compound & symmetry & system & method & remark & result & experiment \\
\hline
Eu$_{2}$ZnGe$_{2}$OS$_{6}$ & P$\bar{4}$2$_{1}$m & - & HSE06+D3 & - & atomic volume 21.9 Å³/atom & - \\
beta-iron disilicide & - & - & optB88-vdW & - & atomic volume 12.6 Å³/atom & volume 12.54 Å³/atom (diffraction) \\
HgSO4 & Pmn21 & - & optB88-vdW & - & unit cell dimension a 6.651 angstrom; b lattice parameter 4.831 angstrom; c lattice constant 4.894 angstrom & a = 6.581, b = 4.785, c = 4.821 Å (diffraction, on the paper's own axes) \\
YNiAl & P$\bar{6}$2m & - & PBE+D3 & - & atomic volume 17.6 Å³/atom & - \\
La$_{4}$InSbS$_{9}$ & P4$_{1}$2$_{1}$2 & - & DFT-r2SCAN & - & ΔE$_{f}$ -1.88 eV atom⁻¹ & - \\
CsCuZrS$_{3}$ & Cmcm & - & DFT (LDA) & - & atomic volume 22.2 Å³/atom & - \\
CsCl-type iron monoaluminide & - & - & revTPSS & - & atomic volume 11.7 Å³/atom & volume 12.32 Å³/atom (diffraction) \\
TbB4 & P4/mbm & - & DFT-PBE & - & bulk modulus B 180 GPa & bulk modulus 176.1 GPa (powder, 295 K, diamond-cell XRD to 10 GPa) \\
cadmium chloride (CdCl$_{2}$) & R$\bar{3}$m & - & r2SCAN+rVV10 & - & atomic volume 24.7 Å³/atom & volume 24.94 Å³/atom (diffraction) \\
CsCl-type PdAl & - & - & DFT-HSE06 & - & atomic volume 14.2 Å³/atom & - \\
zinc-blende cadmium telluride & - & - & vdW-DF-cx & without LO-TO splitting & maximum zone-center phonon frequency (no LO-TO splitting) 140 1/cm & highest zone-centre phonon 141 cm⁻¹ (Raman scattering) \\
YB6 & Pm-3m & - & DFT-r2SCAN & - & unit cell dimension a 4.089 angstrom & a = 4.113 Å (cubic, CsCl type) \\
rubidium chlorate (RbClO$_{3}$) & R3m & - & revTPSS & - & atomic volume 19.4 Å³/atom & volume 17.51 Å³/atom (diffraction) \\
Ru2TiGe & Fm-3m & - & DFT-PBEsol & - & ΔE$_{f}$ -0.72 eV atom⁻¹ & - \\
D022 VNi$_{3}$ & - & - & revPBE & - & ΔE$_{f}$ -0.24 eV atom⁻¹ & - \\
CrB-type YSi & Cmcm & - & DFT-r2SCAN & - & crystal cohesive energy 5.29 eV atom⁻¹ & - \\
211 MAX phase Nb$_{2}$AlC & - & - & revPBE & without LO-TO splitting & maximum zone-center phonon frequency (no LO-TO splitting) 626 1/cm & - \\
skutterudite iridium triarsenide & - & - & OFR2 & - & calculated E$_{g}$^dir 0.26 eV & - \\
HfAg & P4/nmm & - & DFT-HSE06 & - & atomic volume 19.4 Å³/atom & - \\
rhombohedral indium monoselenide & - & - & LAK & - & unit cell dimension a 4.139 angstrom; c lattice constant 25.885 angstrom & a = 4.005, c = 24.96 Å (rhombohedral, X-ray diffraction) \\
brown phase BaNd$_{2}$CuO$_{5}$ & - & - & HSEsol & 4f moments left out & total magnetic moment per atom 0.11 μB/atom & - \\
1T-titanium diselenide & - & - & MS2 & - & isotropic shear modulus 17.6 GPa; Young's modulus of a randomly oriented polycrystal 41.7 GPa; ν$_{iso}$ 0.189; elastic stiffness coefficient c$_{11}$ 103 GPa; elastic stiffness coefficient c$_{12}$ 20.0 GPa; elastic stiffness coefficient c$_{13}$ 4.5 GPa & C11 120 GPa (trigonal, single crystal, inelastic neutron scattering), C12 42 GPa (trigonal, single crystal, inelastic neutron scattering) \\
pyrite-type nickel diselenide & Pa$\bar{3}$ & - & DFT-PBEsol & - & unit cell dimension a 5.826 angstrom & a = 5.96 Å (powder) \\
antifluorite lithium sulfide & Fm$\bar{3}$m & - & rVV10 & - & ΔE$_{f}$ -1.44 eV atom⁻¹ & formation enthalpy -446.9 kJ/mol (cubic, 298 K) \\
perovskite terbium manganite & - & - & DFT (LDA) & the same as without the splitting, since it is a metal in LDA & maximum phonon frequency at Γ with the non-analytical term correction 617 1/cm & - \\
Ti$_{2}$CS & P6$_{3}$/mmc & - & MS2 & - & bulk modulus B 192 GPa & bulk modulus 191 GPa (powder, 298 K, high-pressure XRD) \\
Pt$_{2}$Al$_{3}$ & P$\bar{3}$m1 & r²SCAN-relaxed geometry & RPA & - & ΔE$_{f}$ -1.04 eV atom⁻¹ & formation enthalpy -475 kJ/mol (quoted from the de Boer and Pretorius compilations) \\
half-Heusler niobium iron antimonide & - & - & r2SCANh & - & bulk modulus B 188 GPa & - \\
BaNd$_{2}$ZnO$_{5}$ & I4/mcm & - & DFT-PBEsol & - & ε(0) 26.2 & static permittivity 22.6 (ceramic, microwave frequency) \\
ZrMo$_{2}$ Laves phase & - & - & optB88-vdW & - & unit cell dimension a 7.599 angstrom & a = 7.596 Å (C15) \\
titanium dibromide (TiBr$_{2}$) & P$\bar{3}$m1 & - & vdW-DF3-opt2 & - & ΔE$_{f}$ -1.11 eV atom⁻¹ & formation enthalpy -405.43 kJ/mol (powder, 298 K) \\
hcp zinc & - & - & BLYP & it relaxed far from the starting structure & bulk modulus B 35 GPa & bulk modulus 69.4 GPa \\